{"formula": "Lu₂Ir₃Ga", "sg": "R-3m", "xc": "LDA", "remark": "doubtful: it includes the strain energy of another functional's geometry", "formation energy [eV per atom]": -0.86}
{"formula": "H₃S₂", "sg": "P1", "case": "under 1.5 GPa", "xc": "PBEsol+D3(BJ)", "volume per atom [Å3/atom]": 11.5}
{"formula": "TiSnPtSe₆", "sg": "P3m1", "case": "biaxially strained by +3.6% in the (0001) plane", "xc": "HSE06+D3(BJ)", "DOS near EF (about ±0.2 eV) [states/eV per atom]": 0.134, "E_strain [meV atom⁻¹]": 26.48, "average in-plane stress (σxx + σyy)/2 (tensile > 0) [GPa]": 5.218}
{"formula": "MgCu4Sn", "sg": "F-43m", "case": "+1% biaxial strain in the (001) plane", "xc": "PET-OMAD-S (machine-learned potential)", "remark": "without LO-TO splitting", "highest phonon wavenumber at q = 0 (without LO–TO splitting) [cm^-1]": 301}
{"formula": "BaSrO4", "sg": "Cmmm", "xc": "r2SCAN+D4", "formation energy [eV per atom]": -2.10}
{"formula": "CaPbHfZrO₆", "sg": "Cm", "xc": "r²SCAN", "formation energy [eV per atom]": -3.16}
{"formula": "CuBiW₂O₈", "sg": "P1", "xc": "PBEsol", "longest center-to-vertex distance in the Cu coordination polyhedron [angstrom]": 1.826}
{"formula": "ZrGaAl₂", "sg": "Fmmm", "xc": "MS-PBEl", "DOS near EF (about ±0.4 eV) [states/eV per atom]": 0.330}
{"formula": "La₂PtZnSi₂", "sg": "P-6m2", "xc": "PET-OMAD-S (machine-learned potential)", "remark": "without LO-TO splitting", "highest phonon wavenumber at q = 0 (without LO–TO splitting) [cm^-1]": 318}
{"formula": "magnesium telluride", "sg": "R3m", "case": "under 1 GPa", "xc": "PET-OMat-S (machine-learned potential)", "volume per atom [Å3/atom]": 33.6, "observed": "MgTe (P63mc) at ambient pressure: volume 32.42 Å³/atom (diffraction)"}
{"formula": "TlGa₃Al₂P₆", "sg": "P3m1", "xc": "PBEsol", "elastic stiffness coefficient c13 [GPa]": 38.48, "elastic stiffness coefficient c33 [GPa]": 171.5, "elastic stiffness coefficient c44 [GPa]": 35.18, "Poisson's ratio (Hill)": 0.267, "speed of sound (longitudinal, polycrystalline) [km/s]": 5.680, "aggregate shear-wave velocity VS [km/s]": 3.201}
{"formula": "Zr₂AgIn", "sg": "Cmmm", "xc": "r2SCAN+rVV10", "volume per atom [Å3/atom]": 20.5}
{"formula": "Pt2FePd5", "sg": "I4/mmm", "xc": "mBEEF", "net magnetization [μB per atom]": 0.74}
{"formula": "TiAu2Al", "sg": "P63/mmc", "xc": "HSEsol", "volume per atom [Å3/atom]": 16.8}
{"formula": "PbBrI", "sg": "R-3m", "case": "+2% biaxial strain in the (0001) plane, other dimensions held", "xc": "HSE12s", "calculated direct band gap [eV]": 3.014}
{"formula": "Mn₃Rh", "sg": "Pm-3m", "xc": "MACE-MPA-0 (machine-learned potential)", "volume per atom [Å3/atom]": 12.8}